γ-trigermanium tetranitride by r2SCAN0 -> calculated band gap 4.44 eV
SnSiS4 (I-4) by hybrid DFT (HSE06) -> calculated band gap 3.35 eV
In2Si2O7 (indium pyrosilicate) (C2/m) by HSE06@PBE -> calculated band gap 4.70 eV
2H-WSSe, two-dimensional crystal, 2L by PBE+D3(BJ) -> calculated band gap 1.02 eV; vs experiment: WSSe (P3m1): optical gap = 1.84 eV (film, 1 layer, photoluminescence band centre)
wurtzite magnesium monoxide (P63mc) by HSE06@PBE -> calculated band gap 4.99 eV; vs experiment: MgO (cubic, Fm-3m): band gap = 7.5 eV
ZnSe (zinc monoselenide) by PBE0@PBE -> calculated band gap 3.10 eV; vs experiment: band gap = 2.58 eV (sphalerite, at Γ)
wurtzite-derived magnesium germanium nitride, (010) slab, 16.6 Å thick film by DFT (PBEsol) -> calculated band gap 2.26 eV; vs experiment: MgGeN2 (Pna21): band gap = 4.28 eV (film, optical transmittance)
CoSi2 (cobalt disilicide), (110) slab, film thickness ~8 Å by DFT (LDA) -> calculated band gap 0.00 eV
Sn2HfGeO8 (Immm) by DFT (PBE) -> calculated band gap 1.51 eV
CdZnCl4 (C2/m), sheet, 2 layers by HSE06@PBE -> calculated band gap 5.21 eV
PtNa2H6 (Fm-3m) by PBE0@PBE -> calculated band gap 5.24 eV
AlIn2P2Sb (Imm2) by PBE0@PBE -> calculated band gap 1.67 eV
AlInO3 (R32) by GW (G0W0@PBE) -> calculated band gap 4.26 eV
MoSeTe (P-3m1), two-dimensional crystal, 4L by DFT (LDA) -> calculated band gap 0.44 eV
TiTl2F6 (P-3m1) by PBE0 -> calculated band gap 6.01 eV
GaHfP2F (Amm2) by DFT (LDA) -> calculated band gap 0.00 eV
Ga2In3As5 (I-4m2), (100) slab, 6.4 Å thick film by DFT (LDA) -> calculated band gap 0.32 eV
Ca4SeS3 (Pm-3m) by DFT (r2SCAN) -> calculated band gap 2.74 eV
In (indium metal), (001) slab, approx. thickness 13 Å, Al instead of the outermost In by WC -> calculated band gap 0.00 eV
YAlN2 (R3m), (11-20) surface, 6.8 Å film by DFT (PBEsol) -> calculated band gap 1.41 eV
Bi2BrCl5, sheet by DFT (PBEsol) -> calculated band gap 3.28 eV
TiMoN2 (P-3m1), (10-10) surface, 5.0 Å film by DFT (PBEsol) -> calculated band gap 0.00 eV
Ti2ZrHfO8 (Pm) by B3LYP -> calculated band gap 4.61 eV
CdAs, (010) film, about 8 Å thick, with P for the outermost As by DFT (PBEsol) -> calculated band gap 0.65 eV
SrCaF4 (P4/mmm), (101) surface, 12.9 Å film by PBE0@PBE -> calculated band gap 9.23 eV
wurtzite magnesium selenide (P63mc), (11-20) slab, 6.3 Å thick film by HSE06@PBE -> calculated band gap 3.71 eV; vs experiment: bulk MgSe (zincblende, F-43m): band gap = 4.0 eV
Ta3NbV2N6 (P3) by RPBE -> calculated band gap 0.00 eV
GaInSe2 (P63mc), two-dimensional crystal, 3L by HSE06@PBE -> calculated band gap 1.38 eV
Li4CdP2 (R-3m), (11-20) surface, 8.7 Å film by DFT (PBE) -> calculated band gap 1.06 eV
CdAg2Li (Fm-3m) by PBE+D3(BJ) -> calculated band gap 0.00 eV
PtCrTe4 (P-3m1), (10-10) slab, 10.3 Å thick film by DFT (PBEsol) -> calculated band gap 0.00 eV
3R-moly disulfide, two-dimensional crystal, 1 layer thick by DFT (PBEsol) -> calculated band gap 1.60 eV